DFT results

compound  symmetry  case  functional  remark  result  observed
hexagonal WS₂  P6₃/mmc, No. 194  under biaxial strain of -1.2% in the (0001) plane  PBE+D3(BJ)  -  E(ε) − E(0) 5.048 meV/atom; average in-plane normal stress (+ tensile, − compressive) -3.811 GPa  -
monoclinic Al₂AsN  Cm, No. 8  under biaxial strain of +0.5% in the (010) plane  PBEsol  -  density of states within about 0.2 eV of the Fermi energy 0.044 states/eV per atom; E(ε) − E(0) 0.400 meV/atom; average in-plane normal stress (+ tensile, − compressive) 0.785 GPa  -
orthorhombic TaIrO₄  Cmmm, No. 65  -  PBEsol  -  density of states within about 0.2 eV of the Fermi energy 0.259 states/eV per atom  -
GaSb  P4/mmm  at 6 GPa  PBEsol  -  lowest Γ-point phonon frequency excluding acoustic modes (imaginary reported as negative) 67.03 cm-1  -
rhombohedral Sn₃SiO₈  R3̄, No. 148  -  MACE-MPA-0 (machine-learned potential)  -  G_VRH 113.5 GPa; Hill-averaged Young's modulus 293.1 GPa; elastic stiffness c11 417.9 GPa; elastic stiffness c12 174.2 GPa; elastic stiffness c13 119.1 GPa; elastic stiffness c33 440.3 GPa  -
trigonal CoNiIn  P3m1, No. 156  -  rSCAN  doubtful: it includes the strain energy of another functional's geometry  E_form 0.12 eV/atom  -
BN  -  2D sheet  r2SCAN  -  EA 0.80 eV  -
monoclinic K₂MgHfO₄  C2/m, No. 12  uniaxial strain ∥ [001]: +2%, transverse dimensions constant  PBE  -  E(ε) − E(0) 2.711 meV/atom; uniaxial stress σ (positive in tension) 3.013 GPa  -
cubic SrTiO₃  -  -  PBE  -  G_VRH 108.7 GPa; Hill-averaged Young's modulus 268.5 GPa; elastic stiffness c11 312.3 GPa; elastic stiffness c12 97.31 GPa; elastic stiffness c44 109.5 GPa  shear modulus = 117 GPa (perovskite, isotropic aggregate), Young's modulus = 267 GPa, C11 = 315 GPa (cubic perovskite, single crystal, 300 K, resonant ultrasound spectroscopy), C12 = 100.64 GPa (cubic, single crystal, 298 K), C44 = 121.5 GPa (cubic, single crystal, 298 K, adiabatic)
BiVBr₆  -  2D sheet, uniaxial strain of +2% parallel to the shortest primitive vector  WC  -  valence band maximum below the vacuum level 5.81 eV  -
trigonal InGa₅As₅Sb  P3m1, No. 156  under biaxial strain of +2.4% in the (0001) plane  SevenNet-l3i5 (machine-learned potential)  -  V/N 26.6 Å³ per atom  -
rhombohedral PtNi₄  R3̄m, No. 166  under biaxial strain of +1% in the (0001) plane  PET-OMat-S (machine-learned potential)  -  V/N 12.2 Å³ per atom  -
AuCuSn2  P-3m1  -  PBEsol  -  unit-cell parameter a 4.225 angstrom; c 15.83 angstrom; mass density 10.13 g/cm^3; average distance from each atom to its closest neighbor 2.660 angstrom; minimum distance from Au to its nearest neighbors 2.619 angstrom; longest center-to-vertex distance in the Au coordination polyhedron 2.857 angstrom  -
LaCl₃  -  2D sheet  revPBE  -  valence band maximum below the vacuum level 8.20 eV  -
tetragonal PbZrO₂Se  P4/mmm, No. 123  at 12 gigapascals  PBEsol  -  V/N 16.9 Å³ per atom  -
trigonal Pd₅NiTe₆  P3̄m1, No. 164  -  PBE  -  mass density 8.773 g/cm^3; average distance from each atom to its closest neighbor 2.769 angstrom; unit-cell parameter a 4.176 angstrom; c 17.00 angstrom; average Pd-site bond length (8 nearest neighbors) 2.824 angstrom  -
4H-Ge  -  under biaxial strain of +0.75% in the (0001) plane  Tersoff (force field)  -  E(ε) − E(0) 1.455 meV/atom; average in-plane normal stress (+ tensile, − compressive) 1.352 GPa  -
monoclinic K₂LaScTe₄  C2/m, No. 12  -  PBE  doubtful  conduction-band effective mass 0.61 mₑ  -
tetragonal HfMoS₅  I4mm, No. 107  same cell size and shape as VMoS₅  PBE  -  average distance from each atom to its closest neighbor 2.203 angstrom; average Hf-site bond length (5 nearest neighbors) 2.312 angstrom  -
InS  -  sheet, on the lattice of InSe  HSE06@PBE  -  EA 4.66 eV  -
t-Te  -  under biaxial strain of +0.75% in the (112̄0) plane  PET-MAD-S 1.6+D3(BJ) (machine-learned potential)  -  lowest Γ-point phonon frequency excluding acoustic modes (imaginary reported as negative) 84.65 cm-1  -
rhombohedral Li₂Co₃TaO₈  R3̄m, No. 166  -  MACE-MPA-0 (machine-learned potential)  -  lowest Γ-point phonon frequency excluding acoustic modes (imaginary reported as negative) 93.78 cm-1  -
HfSn2S4Se2  -  sheet, -2.4% biaxial strain in its plane  PBE  doubtful  valence band maximum below the vacuum level 6.17 eV  -
hexagonal ZrMoTe₄  P6̄m2, No. 187  -  rev-vdW-DF2  -  E_form -0.46 eV/atom  -
Ti2N  R-3m  -  PBEsol  -  theoretical band-gap energy 0.00 eV  -
bcc Ag  -  -  PET-MAD-S 1.6 (machine-learned potential)  -  elastic stiffness c11 75.47 GPa; elastic stiffness c12 83.85 GPa; elastic stiffness c44 55.19 GPa  -
orthorhombic Au₄AgIn₂Sn  Pmm2, No. 25  uniaxial strain ∥ [100]: -1.5%  r2SCAN  -  theoretical band-gap energy 0.00 eV  -
rhombohedral Hg₂SSe  R3̄m, No. 166  -  PBE  doubtful: it includes the strain energy of another functional's geometry  ΔE (vs. Amm2 phase) -68.28 meV/atom  -
Al6PAs3Sb2  P3m1  +1.6% biaxial strain in the (10-10) plane, other dimensions held  HSE06@PBE  -  theoretical minimum direct band gap 0.827 eV  -
Hf2CN  P4/mmm  +3% biaxial strain in the (100) plane  PBE  -  V/N 12.6 Å³ per atom  -
beta′-CuZn  -  -  r2SCAN  -  density of states within about 0.2 eV of the Fermi energy 0.235 states/eV per atom; mean Fermi speed 13.45 10⁵ m/s  -
hexagonal V₃Si  P6₃/mmc, No. 194  -  LDA  doubtful: it includes the strain energy of another functional's geometry  E_form -0.27 eV/atom  V3Si (Pm-3n): formation enthalpy = -163.3 kJ/mol (powder, 298.15 K, fluorine bomb combustion calorimetry)